When boron nitride (P-6m2) (-1.5% biaxial strain in the (0001) plane) is calculated with DFT (LDA) (remark: doubtful), the hole effective mass mh* harmonically averaged over directions is 0.859 mₑ.
When ScLaCaO4 (I4mm) is calculated with SevenNet-l3i5 (machine-learned potential) (remark: without LO-TO splitting), the ω_max(Γ) is 687 cm⁻¹.
When ordered Al0.75Sc0.25N (P-43m) is calculated with B3LYP, the computed band gap is 5.04 eV.
We ran PET-OMat-S (machine-learned potential) on Fe3NiO4 (Pmmm) and found that its min. optical phonon freq. at Γ (imag. as negative) is 150.8 cm⁻¹.
When WHfN2 (P-6m2) is calculated with PET-OMat-S (machine-learned potential), the bulk modulus K is 300 GPa.
When a sheet of CuI2 is calculated with DFT-PBEsol, the work function Φ is 5.59 eV.
When TaNbO5 (P21/m) is calculated with SevenNet-l3i5 (machine-learned potential), the average volume per atom is 14.4 Å³/atom.
When InSc2N3 (P-3m1) is calculated with DFT (LDA) (remark: without LO-TO splitting), the ω_max(Γ) is 630 cm⁻¹.
When PbAu2PSb (Amm2) is calculated with DFT-PBEsol, the average volume per atom is 25.2 Å³/atom.
When ordered Hf0.5Ti0.5Se2 (P-3m1) is calculated with r2SCAN+rVV10, the near-Fermi-level density of states (DOS, window half-width ≈ 0.2 eV) is 0.119 states/eV per atom.
When MoHfO5 (C2/m) (-2.4% uniaxial strain along [100]) is calculated with DFT-PBEsol, the lattice parameter along the a axis is 7.524 Å, the b is 7.671 Å, the cell parameter along the c axis is 7.225 Å, the ρ is 5.920 g/cm^3, the mean nearest-neighbor separation is 1.864 Å and the shortest center-to-vertex distance in the Mo coordination polyhedron is 1.763 Å.
When Ba2SnTiO6 (Fm-3m) (+2% biaxial strain in the (001) plane) is calculated with DFT-PBE, the ρ is 6.308 g/cm^3, the mean nearest-neighbor separation is 2.195 Å, the shortest center-to-vertex distance in the O coordination polyhedron is 1.966 Å, the distance from O to its farthest first-shell neighbor is 2.143 Å and the relative change in the (001) interplanar spacing is -1.296 %.
When a sheet of Sb2Ge3O9 (+1% uniaxial strain in its plane, at right angles to a shortest lattice vector) is calculated with DFT-r2SCAN, the ionization potential (IP) is 6.69 eV.
When Mn2BiPO6 (R3m) is calculated with DFT-PBE, the maximum spin magnetic moment on a single atom is 3.824 μB.
When ordered GaAs0.75P0.25 (P-43m) (on the lattice of Al4As3P) is calculated with PBE+D2, the computed Eg (direct) is 0.846 eV. In experiments on GaAs0.75P0.25 (alloy, F-43m), the band gap is 1.72 eV (film, photoluminescence).
When MgI2O6 (P3) (+1.6% biaxial strain in the (0001) plane) is calculated with PBE+D3(BJ), the average volume per atom is 14.3 Å³/atom.
When V2Al5 (P4/mbm) (+1% biaxial strain in the (001) plane) is calculated with DFT-PBEsol, the lattice parameter along the a axis is 9.041 Å, the cell parameter along the c axis is 2.684 Å, the ρ is 3.583 g/cm^3, the mean nearest-neighbor separation is 2.672 Å, the shortest center-to-vertex distance in the Al coordination polyhedron is 2.656 Å and the distance from Al to its farthest first-shell neighbor is 2.947 Å.
We ran DFT-PBE on WC-type molybdenum mononitride (P-6m2) (+2% uniaxial strain along [1-100], other dimensions held) and found that its near-Fermi-level density of states (DOS, window half-width ≈ 0.2 eV) is 0.577 states/eV per atom, its mean Fermi velocity ⟨vF⟩ is 5.942 10⁵ m/s, its energy relative to the unstrained structure is 7.179 meV per atom and its uniaxial stress (+ tensile, − compressive) is 11.36 GPa.
When Ni3K2O4 (C2/c) is calculated with PBE+U, the average volume per atom is 14.7 Å³/atom.
We ran DFT-PBE on TiSi3O8 (C2) and found that its computed band gap is 4.34 eV.
When a sheet of Ge3S5Te is calculated with DFT-PBE, the E_form is -0.15 eV/atom.
We ran PET-OMAD-S (machine-learned potential) on PbSn2SeTe2 (P-3m1) and found that its bulk modulus K is 44 GPa.
We ran PET-OMat-S (machine-learned potential) on NiMnCa2O6 (P4/mmm) and found that its bulk modulus K is 118 GPa.
We ran DFT-PBE on SnPdAg2 (Pm) (-1.5% biaxial strain in the (100) plane, other dimensions held) and found that its computed band gap is 0.00 eV.